{"formula": "Ti3ReNi2", "sg": "P4/mmm", "case": "-3% uniaxial strain along [100]", "xc": "MACE-MPA-0 (machine-learned potential)", "energy relative to the unstrained cell [meV/atom]": 6.323, "uniaxial stress, positive in tension [GPa]": -4.616}
{"formula": "BaPb3O4", "sg": "I4mm, No. 107", "case": "on the lattice of SrPb3O4", "xc": "PBEsol+D3(BJ)", "calculated smallest direct gap [eV]": 2.375}
{"formula": "MoSi4C5", "sg": "P3m1", "xc": "MACE-MPA-0 (machine-learned potential)", "lowest optical phonon at the zone centre (negative if imaginary) [cm⁻¹]": 86.41}
{"formula": "LaTaO4", "sg": "Cmc21", "case": "+3% biaxial strain in the (100) plane, other dimensions held", "measured": "unstrained LaTaO4 (P21/c): highest zone-centre phonon = 832 cm⁻¹ (polycrystal, 97.5% dense, infrared reflectivity fit)", "xc": "PET-MAD-S 1.6 (machine-learned potential)", "remark": "without LO-TO splitting", "highest zone-center phonon [cm-1]": 785}
{"formula": "Ca3TaN3", "sg": "Cmcm, No. 63", "xc": "r2SCAN", "remark": "doubtful: two programs disagree under PBEsol", "mean electronic relative permittivity": 8.763, "long-wavelength refractive index (mean over directions)": 2.960}
{"formula": "SrMgPdSnGe", "sg": "C2221", "xc": "r2SCAN", "density of states within about 0.4 eV of the Fermi level [states/eV per atom]": 0.386, "highest zone-centre vibration of the computed cell [cm⁻¹]": 286.1, "energy of mixing from SrMgPdGe2 and SrMgPdSn2 in the I-4m2 structure [meV/atom]": 4.346}
{"formula": "Ir2PdSi2", "sg": "P4/mbm", "xc": "SevenNet-0 (machine-learned potential)", "elastic constant C44 [GPa]": 29.15, "Poisson's ratio (Hill average)": 0.436, "longitudinal speed of sound in a polycrystal [km/s]": 4.736, "transverse speed of sound in a polycrystal [km/s]": 1.597, "elastic Debye temperature [K]": 224.0}
{"formula": "HfZrRh6", "sg": "P4/mmm, No. 123", "xc": "r2SCAN", "volume [Å³/atom]": 15.1}
{"formula": "As3SbSe2Te4", "sg": "R3m, No. 160", "xc": "r²SCAN+D3(BJ)", "calculated smallest direct gap [eV]": 0.282}
{"formula": "Sr2NaLaIr", "sg": "P4/mmm, No. 123", "xc": "r²SCAN-L", "density of states within about 0.2 eV of the Fermi level [states/eV per atom]": 0.627}
{"formula": "Sc4BiSb3Se4", "sg": "I4mm, No. 107", "xc": "PET-OMat-S (machine-learned potential)", "volume [Å³/atom]": 24.7}
{"formula": "cinnabar-type HgSe", "case": "+1.5% biaxial strain in the (11-20) plane", "measured": "unstrained HgSe (F-43m): highest zone-centre phonon = 132 cm⁻¹ (far-infrared reflectivity)", "xc": "rVV10", "remark": "without LO-TO splitting", "highest zone-center phonon [cm-1]": 199}